DFT results

HfO2 (P42/nmc) | r²SCAN+rVV10 (remark: doubtful: it includes the strain energy of another functional's geometry) | relative energy (fluorite-type polymorph taken as zero) -29.55 meV per atom
Ag₂Se (silver selenide) (I4/mmm, no. 139), (001) in-plane biaxial strain of +0.5% | PBEsol+D3(BJ) | calculated bandgap 0.00 eV; vs experiment: unstrained Ag2Se (orthorhombic, P212121): band gap 0.15 eV
AlN (F-43m), -2% biaxial strain in the (111) plane | GGA-PBE (remark: without LO-TO splitting) | highest optical phonon frequency at Γ 672 cm-1; vs experiment: AlN (F-43m): highest zone-centre phonon 646 cm⁻¹ (film, infrared spectroscopic ellipsometry)
ordered Mg₀.₅Cd₀.₅PbO₂ (Pm, no. 6) | HSE06@PBE | calculated minimum vertical band gap 3.114 eV
ordered InP₀.₂₅As₀.₇₅ (I4̄2m, no. 121) | mBJ | reciprocal of the direction-averaged inverse hole effective mass 0.141 m₀
RuFeCoSi (F-43m) | GGA-PBEsol | length of lattice vector a 5.711 Å | ρ 8.699 g/cm³ | nearest-neighbor distance averaged over all atoms 2.473 Å; vs experiment: a = 5.77 Å (powder X-ray diffraction)
ordered Mg₀.₇₅Zn₀.₂₅O (Cmmm, no. 65) | optB86b-vdW | Hill shear modulus 107.0 GPa | polycrystalline Young's modulus (Hill) 263.7 GPa
STeV (R3m, no. 160), under an applied pressure of 2 GPa | DFT-LDA | calculated bandgap 0.00 eV
YCoWO₆ (yttrium cobalt tungsten oxide) (P3̄1c, no. 163) | PBE+U | net magnetization 0.00 μ_B/atom
ZrReB₄ (zirconium rhenium boride) (P6̄m2, no. 187) | GGA-PBE (remark: doubtful: it includes the strain energy of another functional's geometry) | formation energy from the elements -0.35 eV/atom
ordered GeS₀.₅Se₀.₅ (R3̄m, no. 166) | PET-OMat-S (machine-learned potential) (remark: without LO-TO splitting) | highest optical phonon frequency at Γ 178 cm-1
MoSeTaTe₃, 2D slab | GGA-PBEsol | near-Fermi-level density of states (DOS, window half-width ≈ 0.2 eV) 0.817 states/eV per atom
Cd₃In₂O₆ (cadmium indium oxide) (R3m, no. 160) | SevenNet-0 (machine-learned potential) | bulk elastic modulus 110 GPa
Li2Ag (P6/mmm), on the lattice of Li2Pd | GGA-PBEsol | lowest optical phonon frequency at Γ (imaginary shown as negative) -88.62 cm-1
Be (P6₃/mmc, no. 194), under an applied pressure of 16 GPa | GGA-PBE | near-Fermi-level density of states (DOS, window half-width ≈ 0.2 eV) 0.054 states/eV per atom | unscreened plasma energy averaged over polarisation directions 5.879 eV | in-plane Drude plasma frequency 6.307 eV | Drude plasma frequency for light polarized along c 4.914 eV | product of resistivity and electron mean free path, averaged over directions 18.43 10⁻¹⁶ Ω m² | in-plane ρ0 × λ (⊥ c) 16.35 10⁻¹⁶ Ω m²
ordered EuS₀.₅Te₀.₅ (P4/mmm, no. 123) | GGA-PBEsol | ρ 6.820 g/cm³ | nearest-neighbor distance averaged over all atoms 3.042 Å | length of lattice vector a 4.303 Å | lattice parameter c 6.097 Å | average nearest-neighbor distance at the 6-coordinate Eu site 3.045 Å